First-principles data

Within r2SCAN, Mg1 O2 Zn1 [P-42_1m, no. 113] is found to have a unit cell dimension a of 4.556 Å and a lattice constant c of 9.105 Å.
Au2 Cu1 Sc3 Zn3 [P-62m, no. 189] was studied in r2SCAN, where its unit cell dimension a equals 7.052 Å, its lattice constant c equals 3.638 Å, its ρ equals 8.357 g/cm3, its average nearest-neighbor distance equals 2.654 Å and its smallest interatomic separation equals 2.493 Å.
A tin substitutional on arsenic (Sn_As) (12-fold site) in As3 Ca2 Mg5 N2 [I4/mmm, no. 139] (1 in 12) was studied in r2SCAN, where its unit cell dimension a equals 4.234 Å, its lattice constant c equals 23.68 Å, its average distance from the dopant site to its 12 nearest neighbors equals 3.154 Å and its change in average atomic volume equals 1.050 %.
Br6 Fr2 Pd1 [Fm-3m, no. 225] was studied in HSE06, where its unit cell dimension a equals 11.09 Å, its ρ equals 5.020 g/cm3, its average nearest-neighbor distance equals 2.800 Å and its smallest interatomic separation equals 2.476 Å.
Within r2SCAN, a calcium substitutional on sodium (Ca_Na) (site 4 of 4) in Ge2 Mg1 Na4 Se6 [C2, no. 5] (1 in 8) is found to have a unit cell dimension a of 7.725 Å, a b lattice parameter of 12.07 Å, a lattice constant c of 7.147 Å, an average distance from the dopant site to its 6 nearest neighbors of 2.996 Å and a change in average atomic volume of 1.447 %.
Within r2SCAN, a silicon substitutional on carbon (Si_C) (next to 5 Hf and 1 Mo) in C4 Hf3 Mo1 [P-1, no. 2] (1 in 16) is found to have a unit cell dimension a of 3.259 Å, a b lattice parameter of 5.639 Å, a lattice constant c of 5.642 Å, an average distance from the dopant site to its 6 nearest neighbors of 2.458 Å and a change in average atomic volume of 3.155 %.
Within HSE06, a zinc substitutional on silver (Zn_Ag) in Ag1 Cs4 I3 [Cmmm, no. 65] (1 in 4) is found to have a unit cell dimension a of 11.04 Å, a b lattice parameter of 15.62 Å, a lattice constant c of 5.571 Å, an average distance from the dopant site to its 6 nearest neighbors of 4.012 Å and a change in average atomic volume of 0.401 %.
Within r2SCAN+D3(BJ), Mo2Se3Te [P-1] is found to have a unit cell dimension a of 6.627 Å, a b lattice parameter of 6.937 Å, a lattice constant c of 7.403 Å, a ρ of 6.884 g/cm3, an average nearest-neighbor distance of 2.561 Å and an average distance d_avg from Te to the 3 nearest atoms of 2.794 Å.
Within r2SCAN, a niobium substitutional on tungsten (Nb_W) in Mo1 O6 W1 [P4mm, no. 99] (1 in 4) is found to have a unit cell dimension a of 5.318 Å, a lattice constant c of 4.027 Å, an average distance from the dopant site to its 5 nearest neighbors of 1.932 Å and a change in average atomic volume of 1.190 %.
Within r2SCAN, a bismuth substitutional on titanium (Bi_Ti) (site 1 of 3) in Mg1 N6 Ti5 [C2/m, no. 12] (1 in 15) is found to have a unit cell dimension a of 5.277 Å, a b lattice parameter of 9.128 Å, a lattice constant c of 5.267 Å, an average distance from the dopant site to its 6 nearest neighbors of 2.292 Å and a change in average atomic volume of 4.676 %.
Within r2SCAN, a tin substitutional on aluminum (Sn_Al) in Al1 Rh4 [I4/m, no. 87] (16.7% Sn) is found to have a unit cell dimension a of 6.005 Å, a lattice constant c of 3.849 Å, an average distance from the dopant site to its 12 nearest neighbors of 2.750 Å and a change in average atomic volume of 1.417 %.
An arsenic substitutional on sulfur (As_S) (site 2 of 3) in Ag4 Rb2 S3 [C2/m, no. 12] (1 in 12) was studied in r2SCAN, where its unit cell dimension a equals 18.19 Å, its b lattice parameter equals 4.300 Å, its lattice constant c equals 12.00 Å, its average distance from the dopant site to its 3 nearest neighbors equals 2.562 Å and its change in average atomic volume equals 1.262 %.
Within r2SCAN, F7 Ni1 Rb3 [P4/mbm, no. 127] is found to have a unit cell dimension a of 7.923 Å and a lattice constant c of 5.846 Å. Experimentally, F7 Ni1 Rb3 (P4/mbm) has a = 7.978, c = 5.857 Å (K3SiF7 type).
CsScMnBr6 [P312] was studied in HSE06, where its unit cell dimension a equals 6.974 Å, its lattice constant c equals 8.213 Å, its ρ equals 3.419 g/cm3, its average nearest-neighbor distance equals 2.775 Å and its smallest interatomic separation equals 2.659 Å.
An antimony substitutional on lead (Sb_Pb) (site 2 of 3) in Pb3 S4 Sn1 [P2_1/m, no. 11] (1 in 12) was studied in r2SCAN, where its unit cell dimension a equals 7.290 Å, its b lattice parameter equals 4.225 Å, its lattice constant c equals 13.90 Å, its average distance from the dopant site to its 6 nearest neighbors equals 2.877 Å and its change in average atomic volume equals -0.564 %.
Ga2I3 [P21/c] was studied in PBEsol, where its unit cell dimension a equals 7.604 Å, its b lattice parameter equals 8.319 Å, its lattice constant c equals 13.59 Å, its ρ equals 4.759 g/cm3, its average nearest-neighbor distance equals 2.694 Å and its lattice parameter β (conventional cell) equals 122.4 deg. Experimentally, it has b = 8.715, c = 13.453 Å (on the paper's own axes).
Within r2SCAN, Sn4 Ta1 Ti1 [I4/mcm, no. 140] is found to have a unit cell dimension a of 6.934 Å and a lattice constant c of 11.26 Å.
Within r2SCAN, a sodium substitutional on calcium (Na_Ca) in Al1 Ca3 O1 [Pm-3m, no. 221] (1 in 24) is found to have a unit cell dimension a of 4.821 Å, an average distance from the dopant site to its 2 nearest neighbors of 2.514 Å and a change in average atomic volume of -0.207 %.
Within PBEsol, Al1 Cr1 N2 Ti4 [P-6m2, no. 187] is found to have a unit cell dimension a of 2.933 Å and a lattice constant c of 13.42 Å.
A sulfur substitutional on selenium (S_Se) in Al2 Hg1 Se1 Te3 [P1, no. 1] (1 in 5) was studied in HSE06, where its unit cell dimension a equals 6.113 Å, its b lattice parameter equals 6.148 Å, its lattice constant c equals 7.176 Å, its average distance from the dopant site to its 3 nearest neighbors equals 2.425 Å and its change in average atomic volume equals -0.468 %.
Within r2SCAN, V substituting for Mo in MoPt2Si3 [Pmc21] (1 in 4) is found to have a unit cell dimension a of 3.488 Å, a b lattice parameter of 9.168 Å, a lattice constant c of 5.482 Å, an average distance from the dopant site to its 10 nearest neighbors of 2.630 Å and a change in average atomic volume of -0.715 %.
An indium substitutional on gallium (In_Ga) (site 3 of 4) in As7 Ga8 P1 [P2, no. 3] (1 in 16) was studied in r2SCAN, where its unit cell dimension a equals 8.011 Å, its b lattice parameter equals 5.667 Å, its lattice constant c equals 8.960 Å, its average distance from the dopant site to its 4 nearest neighbors equals 2.584 Å and its change in average atomic volume equals 1.474 %.
Rh2Al2Ge [P-3m1] was studied in r2SCAN, where its unit cell dimension a equals 4.139 Å, its lattice constant c equals 5.166 Å, its ρ equals 7.203 g/cm3, its average nearest-neighbor distance equals 2.506 Å and its average distance d_avg from Ge to the 6 nearest atoms equals 2.516 Å.
Within r2SCAN, Ca1 Ga4 Pd2 Ru1 [R-3m, no. 166] is found to have a unit cell dimension a of 4.216 Å and a lattice constant c of 27.05 Å.